Relaxed structures from a DFT study of I on As's site in BAs (F-43m)

They can include metastable forms and reference structures, such as a clean host or a free molecule. Learned potentials proposed many of the starting structures, and made any amorphous part.

A periodic cell (As26B27I, charge +2), relaxed in HSE06:
54
Lattice="-7.1767 0 7.1767 0 7.1767 7.1767 -7.1767 7.1767 0" pbc="T T T"
B -2.397 0.011 2.385
B -4.782 2.393 2.395
B -2.39 4.785 2.422
B -0.132 2.533 2.519
B -4.647 7.04 2.519
As -3.592 3.582 3.586
As -5.993 5.95 3.617
As -8.401 8.363 3.616
B -2.393 2.411 4.796
B -4.763 4.781 4.796
B -0.017 4.79 4.796
B -7.166 7.188 4.796
B -2.384 7.161 4.797
B -4.79 9.561 4.795
As -6.007 3.616 5.949
As -8.372 5.982 5.965
As -3.589 5.986 5.988
As -10.738 8.35 5.95
As -5.978 8.375 5.988
As -8.367 10.762 5.99
B -4.673 2.508 7.053
B -0.105 7.064 7.054
B -7.173 4.804 7.181
B -2.389 4.787 7.171
B -9.552 7.18 7.181
B -4.783 7.18 7.182
B -7.173 9.568 7.183
B -2.405 9.568 7.181
B -4.782 11.945 7.18
As -8.403 3.624 8.342
As -10.729 5.948 8.343
As -5.981 5.993 8.368
I -13.154 8.373 8.398
As -8.363 8.372 8.368
As -3.594 8.377 8.368
As -10.738 10.792 8.381
As -5.975 10.756 8.367
As -8.393 13.134 8.382
B -4.79 4.797 9.561
B -7.175 7.179 9.571
B -9.559 9.561 9.561
B -7.165 11.951 9.562
As -8.364 5.989 10.762
As -10.731 8.386 10.793
As -5.978 8.374 10.75
As -13.139 10.8 10.793
As -8.375 10.769 10.752
As -10.758 13.157 10.751
B -4.783 7.181 11.944
B -7.172 9.568 11.943
B -9.566 11.963 11.954
As -8.393 8.4 13.127
As -10.76 10.767 13.141
As -13.126 13.132 13.125

A periodic cell (As26B27I, charge +1, net moment 1 μB), relaxed in HSE06:
54
Lattice="-7.1767 0 7.1767 0 7.1767 7.1767 -7.1767 7.1767 0" pbc="T T T"
B -4.783 2.391 2.4
B -2.39 4.787 2.405
B -0.1 2.498 2.488
B -4.68 7.074 2.488
As -3.587 3.588 3.58
As -5.99 5.961 3.596
As -8.388 8.364 3.597
B -4.794 0.016 4.809
B -7.161 2.379 4.81
B -2.381 2.405 4.781
B -9.566 4.786 4.792
B -4.77 4.794 4.781
B -0.009 4.778 4.781
B -7.164 7.187 4.787
B -2.399 7.166 4.78
B -4.791 9.561 4.787
As -5.972 3.626 5.961
As -8.366 5.988 5.97
As -3.584 5.98 5.984
As -10.726 8.382 5.96
As -5.978 8.374 5.985
As -8.371 10.769 5.984
B -4.571 2.605 7.055
B -0.207 6.969 7.056
B -7.165 4.801 7.183
B -9.552 7.189 7.184
B -4.78 7.177 7.179
B -7.175 9.571 7.179
B -2.403 9.56 7.183
B -4.791 11.946 7.183
B -9.566 11.962 7.188
As -8.393 3.612 8.343
As -10.741 5.959 8.343
I -13.155 8.374 8.31
As -5.974 5.993 8.373
As -8.359 8.378 8.374
As -3.596 8.37 8.373
As -10.717 10.813 8.388
As -5.981 10.755 8.374
As -8.415 13.113 8.387
B -4.779 4.803 9.573
B -7.171 7.181 9.577
B -2.404 7.177 9.573
B -9.552 9.571 9.573
B -7.176 11.946 9.573
As -8.368 5.985 10.757
As -10.744 8.385 10.772
As -5.978 8.375 10.768
As -13.142 10.787 10.773
As -8.364 10.758 10.781
As -10.768 13.167 10.781
As -8.407 8.366 13.136
As -10.766 10.761 13.146
As -13.16 13.123 13.138

A periodic cell (As26B27I), relaxed in HSE06:
54
Lattice="-7.1767 0 7.1767 0 7.1767 7.1767 -7.1767 7.1767 0" pbc="T T T"
B -4.783 2.389 2.403
B -2.397 4.792 2.394
B -4.725 7.121 2.428
B -0.099 2.492 2.497
As -3.586 3.591 3.579
As -5.987 5.978 3.574
As -8.383 8.369 3.591
B -7.155 2.373 4.841
B -2.381 2.4 4.776
B -9.562 4.782 4.796
B -4.773 4.802 4.774
B -0.006 4.779 4.778
B -11.967 7.189 4.833
B -7.166 7.183 4.784
B -2.409 7.169 4.774
B -4.788 9.564 4.785
As -5.941 3.618 5.97
As -8.359 5.982 5.976
As -3.579 5.973 5.981
As -10.721 8.401 5.963
As -5.978 8.373 5.982
As -8.38 10.776 5.984
B -4.503 2.64 7.056
B -0.235 6.914 7.071
B -7.154 4.788 7.186
B -9.553 7.192 7.178
B -4.777 7.174 7.18
B -2.393 9.55 7.185
B -7.177 9.574 7.179
B -4.795 11.949 7.178
B -9.569 11.964 7.203
I -13.207 8.421 8.229
As -8.389 3.608 8.348
As -10.754 5.975 8.334
As -5.966 5.985 8.379
As -8.362 8.382 8.377
As -3.59 8.363 8.379
As -10.705 10.814 8.394
As -5.985 10.758 8.377
As -8.418 13.101 8.395
B -7.169 7.18 9.579
B -9.55 9.577 9.585
B -7.181 11.945 9.584
B -11.945 11.973 9.585
B -9.576 14.343 9.584
As -10.761 8.385 10.749
As -8.372 5.984 10.756
As -5.975 8.371 10.782
As -8.352 10.749 10.794
As -13.15 10.78 10.768
As -10.77 13.167 10.79
As -8.401 8.338 13.144
As -13.18 13.121 13.142
As -10.762 10.756 13.153

A periodic cell (As26B27I, charge -1, net moment 1 μB), relaxed in HSE06:
54
Lattice="-7.1767 0 7.1767 0 7.1767 7.1767 -7.1767 7.1767 0" pbc="T T T"
B -4.784 2.391 2.409
B -7.185 4.776 2.415
B -9.581 7.168 2.415
B -0.071 2.454 2.482
B -4.712 7.122 2.474
As -3.58 3.594 3.575
As -5.981 5.992 3.579
As -8.365 8.367 3.584
B -7.154 2.373 4.848
B -2.371 2.394 4.764
B -9.566 4.786 4.811
B -4.776 4.805 4.761
B -11.978 7.198 4.848
B -7.169 7.182 4.793
B -4.786 9.567 4.793
As -5.934 3.629 5.967
As -8.361 5.987 5.991
As -3.575 5.972 5.971
As -10.72 8.413 5.966
As -5.977 8.374 5.987
As -8.382 10.777 5.971
B -4.511 2.653 7.057
B -0.264 6.918 7.059
B -7.15 4.785 7.19
B -9.562 7.2 7.189
B -4.774 7.17 7.179
B -2.393 9.547 7.19
B -7.181 9.579 7.179
B -9.566 11.963 7.207
B -4.805 11.962 7.189
I -13.155 8.375 8.077
As -10.764 5.986 8.35
As -8.368 3.586 8.352
As -5.966 5.986 8.383
As -8.363 8.387 8.381
As -3.593 8.361 8.383
As -10.707 10.818 8.399
As -5.99 10.762 8.383
As -8.425 13.106 8.399
B -9.566 4.787 9.554
B -7.172 7.181 9.585
B -9.55 9.581 9.591
B -11.948 11.972 9.592
As -8.375 5.979 10.752
As -10.768 8.383 10.758
As -5.978 8.374 10.784
As -13.152 10.758 10.758
As -8.355 10.755 10.803
As -10.776 13.17 10.803
B -7.18 4.768 11.939
B -9.586 7.177 11.939
As -8.412 8.335 13.142
As -13.198 13.119 13.144
As -10.769 10.761 13.168

A periodic cell (As26B27I, charge -2), relaxed in HSE06:
54
Lattice="-7.1767 0 7.1767 0 7.1767 7.1767 -7.1767 7.1767 0" pbc="T T T"
B -4.806 4.794 0.016
B -4.782 2.391 2.412
B -7.186 4.781 2.417
B -0.069 2.443 2.497
B -4.712 7.13 2.493
As -3.58 3.593 3.574
As -5.974 6.002 3.582
As -8.36 8.369 3.587
B -2.37 2.388 4.757
B -9.566 4.786 4.816
B -4.778 4.806 4.751
B -7.175 7.176 4.795
B -4.78 9.573 4.795
B -7.153 2.373 4.856
B -11.98 7.199 4.856
As -5.931 3.631 5.971
As -8.361 5.987 6
As -3.575 5.973 5.961
As -10.72 8.414 5.971
As -5.978 8.374 5.981
As -8.381 10.775 5.961
B -4.508 2.658 7.053
B -0.268 6.917 7.057
B -7.151 4.778 7.193
B -9.566 7.202 7.191
B -4.776 7.171 7.18
B -2.39 9.546 7.191
B -7.179 9.579 7.179
B -9.567 11.962 7.207
I -13.151 8.371 7.998
As -8.358 3.574 8.36
As -10.773 5.996 8.359
As -5.967 5.982 8.386
As -8.364 8.388 8.382
As -3.591 8.361 8.383
As -10.705 10.819 8.402
As -5.988 10.767 8.387
As -8.428 13.106 8.401
B -9.566 4.786 9.544
B -7.173 7.181 9.588
B -9.549 9.582 9.591
B -11.947 11.968 9.594
B -9.584 14.343 9.592
As -8.375 5.979 10.751
As -10.773 8.381 10.762
As -5.978 8.374 10.784
As -13.158 10.747 10.759
As -8.353 10.755 10.802
As -10.779 13.17 10.802
B -7.178 4.766 11.928
B -9.586 7.183 11.934
As -8.412 8.334 13.148
As -13.202 13.118 13.147
As -10.771 10.762 13.178

A periodic cell (As26B27I), relaxed in HSE06 with forces of up to 0.11 eV/Å left:
54
Lattice="-7.1767 0 7.1767 0 7.1767 7.1767 -7.1767 7.1767 0" pbc="T T T"
B -4.797 4.785 0.015
B -4.782 2.394 2.403
B -7.178 4.782 2.402
B -0.098 2.477 2.517
B -4.686 7.098 2.51
As -3.582 3.59 3.58
As -5.985 5.984 3.596
As -8.376 8.363 3.599
B -7.159 2.378 4.815
B -2.375 2.393 4.77
B -9.566 4.787 4.802
B -4.774 4.8 4.767
B -0.004 4.772 4.767
B -11.974 7.193 4.816
B -7.171 7.182 4.8
B -4.785 9.568 4.8
As -5.959 3.627 5.96
As -8.366 5.982 5.99
As -3.581 5.98 5.971
As -10.722 8.386 5.958
As -5.978 8.374 5.988
As -8.374 10.769 5.97
B -4.565 2.595 7.046
B -0.213 6.976 7.046
B -7.158 4.786 7.193
B -9.559 7.192 7.191
B -4.778 7.173 7.179
B -7.177 9.577 7.178
B -2.396 9.556 7.192
B -9.567 11.962 7.188
I -13.151 8.371 8.166
As -8.376 3.593 8.361
As -10.755 5.978 8.361
As -5.971 5.987 8.379
As -8.359 8.383 8.377
As -3.595 8.366 8.378
As -10.718 10.808 8.384
As -5.985 10.762 8.379
As -8.416 13.117 8.383
B -9.566 4.786 9.567
B -7.173 7.179 9.58
B -9.552 9.575 9.578
B -11.955 11.967 9.579
B -9.579 14.35 9.58
As -8.372 5.981 10.756
As -10.757 8.388 10.774
As -5.977 8.375 10.767
As -13.148 10.765 10.773
As -8.361 10.762 10.785
As -10.772 13.164 10.785
B -9.581 7.178 11.944
As -8.412 8.361 13.135
As -13.174 13.121 13.137
As -10.765 10.767 13.166

A periodic cell (As26B27I, charge +2), relaxed in DD-RSH-CAM:
54
Lattice="-7.1767 0 7.1767 0 7.1767 7.1767 -7.1767 7.1767 0" pbc="T T T"
B -2.397 0.011 2.385
B -4.782 2.393 2.395
B -2.39 4.785 2.422
B -0.132 2.533 2.519
B -4.647 7.04 2.519
As -3.592 3.582 3.586
As -5.993 5.95 3.617
As -8.401 8.363 3.616
B -2.393 2.411 4.796
B -4.763 4.781 4.796
B -0.017 4.79 4.796
B -7.166 7.188 4.796
B -2.384 7.161 4.797
B -4.79 9.561 4.795
As -6.007 3.616 5.949
As -8.372 5.982 5.965
As -3.589 5.986 5.988
As -10.738 8.35 5.95
As -5.978 8.375 5.988
As -8.367 10.762 5.99
B -4.673 2.508 7.053
B -0.105 7.064 7.054
B -7.173 4.804 7.181
B -2.389 4.787 7.171
B -9.552 7.18 7.181
B -4.783 7.18 7.182
B -7.173 9.568 7.183
B -2.405 9.568 7.181
B -4.782 11.945 7.18
As -8.403 3.624 8.342
As -10.729 5.948 8.343
As -5.981 5.993 8.368
I -13.154 8.373 8.398
As -8.363 8.372 8.368
As -3.594 8.377 8.368
As -10.738 10.792 8.381
As -5.975 10.756 8.367
As -8.393 13.134 8.382
B -4.79 4.797 9.561
B -7.175 7.179 9.571
B -9.559 9.561 9.561
B -7.165 11.951 9.562
As -8.364 5.989 10.762
As -10.731 8.386 10.793
As -5.978 8.374 10.75
As -13.139 10.8 10.793
As -8.375 10.769 10.752
As -10.758 13.157 10.751
B -4.783 7.181 11.944
B -7.172 9.568 11.943
B -9.566 11.963 11.954
As -8.393 8.4 13.127
As -10.76 10.767 13.141
As -13.126 13.132 13.125

A periodic cell (As26B27I, charge +1, net moment 1 μB), relaxed in DD-RSH-CAM:
54
Lattice="-7.1767 0 7.1767 0 7.1767 7.1767 -7.1767 7.1767 0" pbc="T T T"
B -4.783 2.391 2.4
B -2.39 4.787 2.406
B -0.103 2.502 2.492
B -4.677 7.07 2.491
As -3.587 3.587 3.58
As -5.991 5.96 3.597
As -8.389 8.363 3.597
B -4.794 0.016 4.808
B -7.161 2.379 4.808
B -2.381 2.406 4.782
B -9.566 4.786 4.79
B -4.769 4.793 4.782
B -0.009 4.779 4.782
B -7.164 7.188 4.788
B -2.398 7.166 4.781
B -4.791 9.561 4.788
As -5.975 3.625 5.96
As -8.367 5.987 5.968
As -3.583 5.979 5.985
As -10.726 8.38 5.959
As -5.978 8.374 5.985
As -8.372 10.769 5.984
B -4.577 2.6 7.055
B -0.201 6.974 7.056
B -7.165 4.802 7.183
B -9.552 7.188 7.184
B -4.78 7.177 7.18
B -7.175 9.572 7.18
B -2.404 9.56 7.183
B -4.791 11.946 7.183
B -9.566 11.962 7.19
As -8.393 3.613 8.342
As -10.74 5.958 8.341
I -13.155 8.374 8.317
As -5.974 5.993 8.373
As -8.359 8.378 8.373
As -3.595 8.37 8.373
As -10.72 10.81 8.387
As -5.981 10.755 8.373
As -8.413 13.115 8.387
B -4.78 4.803 9.573
B -7.172 7.18 9.576
B -2.403 7.178 9.573
B -9.552 9.571 9.573
B -7.176 11.946 9.572
As -8.367 5.985 10.757
As -10.744 8.386 10.773
As -5.978 8.375 10.766
As -13.141 10.788 10.773
As -8.364 10.759 10.779
As -10.767 13.166 10.779
As -8.406 8.368 13.135
As -10.765 10.762 13.144
As -13.157 13.124 13.137

A periodic cell (As26B27I), relaxed in DD-RSH-CAM with forces of up to 0.18 eV/Å left:
54
Lattice="-7.1767 0 7.1767 0 7.1767 7.1767 -7.1767 7.1767 0" pbc="T T T"
B -4.782 2.39 2.402
B -2.398 4.793 2.399
B -4.718 7.114 2.438
B -9.576 7.168 2.409
B -0.104 2.498 2.504
As -3.588 3.59 3.579
As -5.991 5.977 3.577
As -8.383 8.368 3.594
B -7.156 2.373 4.836
B -2.383 2.401 4.777
B -9.563 4.782 4.795
B -4.772 4.802 4.773
B -0.008 4.78 4.779
B -11.966 7.189 4.827
B -7.167 7.183 4.787
B -2.408 7.168 4.774
B -4.788 9.564 4.787
As -5.95 3.621 5.964
As -8.359 5.982 5.974
As -3.58 5.973 5.981
As -10.721 8.393 5.958
As -5.978 8.373 5.984
As -8.38 10.775 5.984
B -4.508 2.637 7.044
B -0.228 6.922 7.062
B -7.157 4.788 7.186
B -9.553 7.189 7.178
B -4.777 7.173 7.181
B -7.178 9.574 7.181
B -2.394 9.552 7.185
B -4.791 11.948 7.178
B -9.569 11.964 7.201
I -13.199 8.418 8.244
As -8.392 3.611 8.346
As -10.752 5.972 8.333
As -5.968 5.985 8.379
As -8.363 8.38 8.376
As -3.59 8.363 8.379
As -10.707 10.813 8.4
As -5.984 10.758 8.375
As -8.415 13.104 8.398
B -7.17 7.18 9.578
B -9.55 9.575 9.587
B -7.179 11.944 9.585
B -11.948 11.972 9.586
As -8.371 5.985 10.755
As -10.759 8.386 10.753
As -5.975 8.371 10.779
As -13.149 10.781 10.772
As -8.354 10.751 10.793
As -10.769 13.164 10.786
As -8.403 8.346 13.139
As -13.17 13.12 13.137
As -10.762 10.755 13.15

A periodic cell (As26B27I, charge -1, net moment 1 μB), relaxed in DD-RSH-CAM:
54
Lattice="-7.1767 0 7.1767 0 7.1767 7.1767 -7.1767 7.1767 0" pbc="T T T"
B -4.784 2.391 2.408
B -7.183 4.776 2.414
B -9.581 7.169 2.414
B -0.075 2.459 2.484
B -4.708 7.117 2.476
As -3.581 3.593 3.575
As -5.983 5.99 3.581
As -8.367 8.366 3.584
B -7.154 2.372 4.845
B -2.372 2.394 4.765
B -9.566 4.786 4.808
B -4.775 4.803 4.763
B -11.978 7.199 4.846
B -7.169 7.182 4.793
B -4.786 9.567 4.793
As -5.938 3.628 5.966
As -8.362 5.987 5.988
As -3.575 5.972 5.97
As -10.721 8.409 5.965
As -5.977 8.374 5.986
As -8.382 10.777 5.97
B -4.519 2.646 7.059
B -0.256 6.925 7.061
B -7.151 4.786 7.19
B -9.561 7.2 7.189
B -4.775 7.17 7.179
B -2.394 9.547 7.19
B -7.181 9.579 7.178
B -9.567 11.963 7.208
B -4.804 11.961 7.189
I -13.156 8.376 8.101
As -8.371 3.589 8.348
As -10.762 5.983 8.346
As -5.966 5.986 8.383
As -8.362 8.387 8.38
As -3.593 8.361 8.382
As -10.709 10.817 8.4
As -5.989 10.762 8.383
As -8.423 13.108 8.4
B -9.566 4.787 9.555
B -7.172 7.181 9.584
B -9.55 9.579 9.59
B -11.949 11.972 9.591
As -8.374 5.98 10.752
As -10.766 8.384 10.759
As -5.978 8.373 10.78
As -13.15 10.76 10.759
As -8.355 10.755 10.8
As -10.776 13.17 10.8
B -7.18 4.769 11.94
B -9.585 7.177 11.941
As -8.411 8.338 13.141
As -13.193 13.12 13.143
As -10.769 10.761 13.165

A periodic cell (As26B27I, charge -2), relaxed in DD-RSH-CAM:
54
Lattice="-7.1767 0 7.1767 0 7.1767 7.1767 -7.1767 7.1767 0" pbc="T T T"
B -4.806 4.792 0.017
B -4.782 2.391 2.412
B -7.184 4.781 2.416
B -9.584 7.169 2.415
B -0.071 2.446 2.496
B -4.71 7.127 2.492
As -3.58 3.592 3.574
As -5.976 6 3.583
As -8.361 8.368 3.587
B -2.372 2.387 4.759
B -9.566 4.786 4.813
B -4.778 4.804 4.753
B -7.174 7.176 4.795
B -4.781 9.573 4.794
B -7.152 2.372 4.853
B -11.98 7.2 4.853
As -5.935 3.63 5.97
As -8.361 5.987 5.998
As -3.575 5.973 5.96
As -10.722 8.411 5.97
As -5.978 8.374 5.979
As -8.381 10.775 5.96
B -4.516 2.651 7.057
B -0.261 6.923 7.06
B -7.151 4.78 7.193
B -9.564 7.202 7.192
B -4.776 7.171 7.179
B -2.392 9.546 7.191
B -7.179 9.579 7.179
B -9.567 11.962 7.208
I -13.151 8.372 8.023
As -8.361 3.576 8.356
As -10.77 5.994 8.355
As -5.968 5.983 8.385
As -8.363 8.388 8.381
As -3.592 8.361 8.383
As -10.706 10.818 8.403
As -5.988 10.766 8.386
As -8.427 13.107 8.403
B -9.566 4.786 9.545
B -7.174 7.181 9.588
B -9.549 9.58 9.591
B -11.949 11.968 9.593
As -8.374 5.98 10.751
As -10.771 8.382 10.762
As -5.978 8.374 10.78
As -13.157 10.749 10.76
As -8.354 10.755 10.799
As -10.779 13.171 10.799
B -7.178 4.768 11.93
B -9.585 7.184 11.936
As -8.411 8.337 13.147
As -13.198 13.118 13.146
As -10.771 10.763 13.175

A periodic cell (As26B27I, net moment 2 μB), relaxed in DD-RSH-CAM with forces of up to 0.12 eV/Å left:
54
Lattice="-7.1767 0 7.1767 0 7.1767 7.1767 -7.1767 7.1767 0" pbc="T T T"
B -4.796 4.784 0.015
B -4.782 2.394 2.403
B -7.177 4.781 2.401
B -0.1 2.48 2.516
B -4.683 7.094 2.51
As -3.582 3.59 3.58
As -5.986 5.982 3.597
As -8.377 8.362 3.599
B -4.798 0.017 4.815
B -7.159 2.378 4.814
B -9.566 4.787 4.8
B -4.774 4.799 4.768
B -0.005 4.773 4.768
B -7.17 7.182 4.8
B -9.553 9.57 4.771
B -4.785 9.568 4.8
As -5.963 3.626 5.96
As -8.366 5.982 5.987
As -3.581 5.98 5.971
As -10.723 8.384 5.959
As -5.978 8.374 5.987
As -8.374 10.769 5.97
B -4.571 2.591 7.048
B -0.208 6.979 7.048
B -7.158 4.788 7.192
B -9.557 7.192 7.191
B -4.778 7.173 7.178
B -7.177 9.577 7.178
B -2.397 9.556 7.191
B -9.567 11.962 7.189
I -13.152 8.372 8.185
As -8.378 3.595 8.357
As -10.753 5.976 8.357
As -5.971 5.988 8.379
As -8.359 8.383 8.376
As -3.595 8.366 8.378
As -10.719 10.807 8.385
As -5.985 10.762 8.379
As -8.415 13.118 8.384
B -9.566 4.786 9.568
B -7.173 7.179 9.58
B -9.552 9.574 9.578
B -11.956 11.968 9.579
B -9.579 14.351 9.579
As -8.372 5.982 10.756
As -10.757 8.388 10.774
As -5.977 8.375 10.765
As -13.147 10.766 10.773
As -8.361 10.762 10.783
As -10.772 13.164 10.783
B -9.58 7.177 11.946
As -8.411 8.364 13.135
As -13.171 13.121 13.137
As -10.764 10.767 13.164

A periodic cell (As26B27I), relaxed in DD-RSH-CAM with forces of up to 0.12 eV/Å left:
54
Lattice="-7.1767 0 7.1767 0 7.1767 7.1767 -7.1767 7.1767 0" pbc="T T T"
B -4.782 2.393 2.403
B -0.082 2.479 2.463
B -4.699 7.095 2.461
As -3.582 3.593 3.577
As -5.986 5.969 3.58
As -8.381 8.365 3.581
B -7.158 2.375 4.838
B -2.38 2.402 4.779
B -9.566 4.786 4.793
B -4.773 4.794 4.779
B -0.005 4.778 4.779
B -11.974 7.196 4.838
B -7.165 7.185 4.78
B -2.399 7.17 4.778
B -4.791 9.563 4.781
As -5.953 3.623 5.97
As -8.363 5.99 5.969
As -3.577 5.973 5.979
As -10.728 8.401 5.968
As -5.978 8.374 5.979
As -8.378 10.776 5.979
B -4.528 2.646 7.076
B -0.25 6.925 7.076
B -7.159 4.799 7.183
B -9.554 7.194 7.183
B -4.777 7.173 7.178
B -7.178 9.575 7.178
B -2.401 9.554 7.183
B -4.796 11.949 7.182
B -9.566 11.963 7.201
I -13.157 8.376 8.242
As -8.383 3.603 8.336
As -10.75 5.97 8.335
As -5.966 5.99 8.377
As -8.363 8.386 8.377
As -3.593 8.363 8.377
As -10.708 10.821 8.396
As -5.989 10.759 8.377
As -8.423 13.104 8.396
B -9.567 4.786 9.565
B -7.173 7.179 9.58
B -9.551 9.581 9.586
B -7.185 11.946 9.586
B -11.947 11.979 9.586
B -9.581 14.344 9.586
As -8.373 5.979 10.754
As -10.751 8.384 10.757
As -5.977 8.374 10.777
As -13.146 10.78 10.757
As -8.355 10.751 10.793
As -10.777 13.173 10.793
As -8.405 8.347 13.145
As -10.768 10.758 13.145
As -13.179 13.125 13.147
